Q: What does MACE-MPA-0 (machine-learned potential) give for VMo₄ (C2/m, no. 12)?
A: The volume is 15.3 Å^3/atom.

Task: estimate the PBEsol result for HfRuSi (Pnma).
Answer: volume 15.5 Å^3/atom

Q: What does r2SCAN+D3(BJ)-ATM give for V₃Mo₂Ru (Cmmm, no. 65)?
A: The volume is 13.9 Å^3/atom.

Q: What does PET-OMat-S (machine-learned potential) give for LaRh₂Si₂N (I4/mmm, no. 139)?
A: The volume is 16.1 Å^3/atom.

Q: What does r²SCAN give for Cs₂PdH₄ (P4₂/mnm, no. 136)?
A: The volume is 24.5 Å^3/atom.

Task: estimate the PBEsol result for K₂NaIrBr₆ (C2/m, no. 12).
Answer: volume 32.0 Å^3/atom

Task: estimate the SevenNet-0 (machine-learned potential) result for CoNi₃Cu₃ (R3m, no. 160).
Answer: volume 11.2 Å^3/atom

Task: estimate the r²SCAN result for Co₅Ni (Pm, no. 6).
Answer: volume 10.6 Å^3/atom

Task: estimate the PET-MAD-S 1.6+D3(BJ) (machine-learned potential) result for Mg₄NbSbAs₆ (Cm, no. 8).
Answer: volume 26.6 Å^3/atom

Q: What does PBEsol give for SrPSe₃ (P2₁/c, no. 14)?
A: The volume is 25.9 Å^3/atom.
In experiments on it, the volume is 26.68 Å³/atom (diffraction).

Q: What does PBEsol give for Fe₄RuCoAl₆ (Cmmm, no. 65)?
A: The volume is 11.8 Å^3/atom.

Task: estimate the r²SCAN result for NbW₂ (P-3m1, no. 164).
Answer: volume 16.5 Å^3/atom

Task: estimate the r²SCAN result for SrO₃ (Aea2, no. 41).
Answer: volume 14.3 Å^3/atom

Q: What does HSE06 give for In₂AlGaP₂As₂ (P2, no. 3)?
A: The volume is 24.1 Å^3/atom.

Q: What does PBEsol give for MgPd₅AlGa (Fmm2, no. 42)?
A: The volume is 14.5 Å^3/atom.

Q: What does r²SCAN give for Zr₂GaC (R-3m, no. 166)?
A: The volume is 16.9 Å^3/atom.

Q: What does MACE-MPA-0 (machine-learned potential) give for Mg2HgSe3 (Cc)?
A: The volume is 28.4 Å^3/atom.

Task: estimate the PBEsol result for Ni5InSn2 (Cmmm).
Answer: volume 13.8 Å^3/atom

Q: What does r²SCAN give for BaAg₂In₂ (P4/nmm, no. 129)?
A: The volume is 27.0 Å^3/atom.

Q: What does rVV10 give for Sn₃Ge₂S₅Se₅ (Cm, no. 8)?
A: The volume is 24.1 Å^3/atom.

Q: What does PET-OMat-S (machine-learned potential) give for B₁₀N₈AsP (C222, no. 21)?
A: The volume is 7.0 Å^3/atom.

Q: What does SG4 give for AuAlSeS (Cm, no. 8)?
A: The volume is 20.6 Å^3/atom.

Task: estimate the PBEsol result for Nb4Pt5 (I4/mmm).
Answer: volume 16.0 Å^3/atom

Task: estimate the AM05 result for Li8S3O (Pm-3m).
Answer: volume 13.4 Å^3/atom